Calculated properties

WReO₆ in Fm3̄m, cubic by PBE (remark: doubtful) → density of states within about 0.4 eV of the Fermi level 0.149 states/eV per atom
Ti₂MnFe in P4/mmm, tetragonal, Ru-on-Fe substitution (RuFe), 1-in-8 doping, with +1.5% equibiaxial strain parallel to (001) by r²SCAN (remark: doubtful) → density of states within about 0.4 eV of the Fermi level 0.686 states/eV per atom, spin polarisation near the Fermi level -50.83 %, net spin moment of the cell 7.301 μB, largest spin moment on one atom 1.651 μB
Sc₃AlN₄ in C2/m, monoclinic, (010) face, 6.2 Å thick film by PBE → surface energy 2.35 J/m2
Ga2AlP3 in Imm2, (100) surface, 7.7 Å film by SCAN (remark: doubtful: it includes the strain energy of another functional's geometry) → surface energy 0.96 J/m2
FeTeSe in Pmn2₁, orthorhombic by PET-OMat-S (machine-learned potential) → formation energy -0.25 eV/atom
ε-GaTe, two-dimensional (2D) nanosheet, 3L by PBE → calculated band gap 0.69 eV [measured: GaTe (C2/m): band gap = 1.67 eV (nanostructure, 4 layers, room-temperature photoluminescence peak)]
rhombohedral BiI3 in R-3, sheet, 2 layers by HSE06+D3(BJ) → calculated band gap 3.14 eV [measured: BiI3 (6-layer polytype, R-3): band gap = 2.8 eV (film, 1 layer, scanning tunnelling spectroscopy)]
alpha-LiGaO₂, (112̄0) face, 4.4 Å thick film by WC → ionization potential 5.47 eV
C40 TaGe₂, (0001) face, 9.1 Å thick film by optB88-vdW → density of states within about 0.2 eV of the Fermi level 0.823 states/eV per atom
Ni₃Sn₄ in C2/m, monoclinic by LDA → density of states within about 0.2 eV of the Fermi level 0.383 states/eV per atom
ScGaN₂ in P3m1, trigonal, (112̄0) face, 5.1 Å thick film by LDA (remark: doubtful: it includes the strain energy of another functional's geometry) → surface energy 1.71 J/m2
Pt₃Pd₂ in C2/m, monoclinic by EAM (force field) → bulk modulus 278 GPa
In₂SeS in P2₁/m, monoclinic, two-dimensional (2D) nanosheet, 1 ML by HSE06@PBE → calculated smallest direct gap 2.589 eV
Zn₂SSe in R3m, rhombohedral, neutral Se monovacancy (VSe) (site 1 of 2), 32-atom supercell, referenced to the pure elements by PBEsol → formation energy 3.44 eV
Au in Fm-3m by PBE → density of states within about 0.4 eV of the Fermi level 0.318 states/eV per atom, Drude plasma energy (mean over directions) 8.964 eV, resistivity times mean free path, ρλ (mean over directions) 8.373 10⁻¹⁶ Ω m² [measured: plasma energy = 9.01 eV (unscreened Drude value)]
LaNiSi in I4₁md, tetragonal, (100) face, 4.2 Å thick film by r²SCAN → work function 2.59 eV
MoPt2-type VPt₂, (001) face, 12.6 Å thick film by PBE → calculated band gap 0.00 eV
CoFe in Cmmm, orthorhombic, (100) face, 6.9 Å thick film by LDA (VWN) → magnetic moment 2.22 μB/atom
GeSi₄ in Cm, monoclinic by PBE → lattice constant a 12.96 Å, lattice constant b 3.910 Å, lattice constant c 9.574 Å, density 2.909 g/cm³, mean distance to the nearest neighbour 2.379 Å, mean distance from Ge to its 4 nearest neighbours 2.423 Å
B27 FeB, (001) face, 5.9 Å thick film by PBEsol → density of states within about 0.2 eV of the Fermi level 0.606 states/eV per atom, spin polarisation near the Fermi level -50.20 %, largest spin moment on one atom 1.944 μB
NiTi₂ in Fm3̄m, cubic, Pt-on-Ni substitution (PtNi), site fraction 1/8 by PBEsol → density of states within about 0.4 eV of the Fermi level 1.549 states/eV per atom, net spin moment of the cell 0.022 μB, largest spin moment on one atom 0.001 μB
HfTa₂C₃ in P2/m, monoclinic, Nb-on-Ta substitution (NbTa) (site 2 of 3), 25% Nb doping by LAK → density of states within about 0.4 eV of the Fermi level 0.263 states/eV per atom
In₂Ga₃AlP₆ in Pm, monoclinic by PBE → electron effective mass 0.10 m_e
InGaAsSb in R3m by LDA → volume 27.8 Å³/atom
ZrSnS4 in P2/m by B3LYP → calculated smallest direct gap 1.805 eV
ZrSn₂SeS₅, two-dimensional (2D) nanosheet by r²SCAN (remark: doubtful) → electron affinity 5.57 eV
Mn4Co3NiAl4Si4 in P-43m by PBEsol (remark: doubtful: it includes the strain energy of another functional's geometry) → formation energy -0.50 eV/atom
IrNi2Au in Pmmm, (110) surface, 6.5 Å film by PET-OMat-S (machine-learned potential) → surface energy 1.58 J/m2
TiPtSi in Pnma, orthorhombic, As-on-Si substitution (AsSi), 25% As doping by r²SCAN (remark: doubtful: the moment doesn't fit the electron count, so bands are partly filled on this k-mesh) → net spin moment of the cell 0.649 μB, largest spin moment on one atom 0.229 μB
Sn2AsI in R-3m, (11-20) surface, 8.5 Å film by PET-MAD-S 1.6 (machine-learned potential) → surface energy 0.29 J/m2
NaSbSSe in R3m, rhombohedral, neutral Se on the Na site (SeNa), 28-atom supercell, referenced to the pure elements by PBE (remark: doubtful) → formation energy 2.91 eV
Ga₂AlAs₃ in P3m1, trigonal, (112̄0) face, 10.0 Å thick film by r²SCAN → surface energy 0.77 J/m2